crystal & symmetry & system & theory & cell volume per atom [Å^3/atom] & expt. \\
\hline
BaSc2Zr & #187 & - & GGA-PBEsol & 27.9 & - \\
rock salt InN & - & - & LAK & 13.0 & InN (P63mc): volume = 15.39 Å³/atom (diffraction) \\
Ba3PbS4 & Pm-3m & - & optB88-vdW & 32.3 & - \\
Ni2AgCu3 & #6 & +1.2% (001) biaxial strain & PET-OMat-S (machine-learned potential) & 12.6 & - \\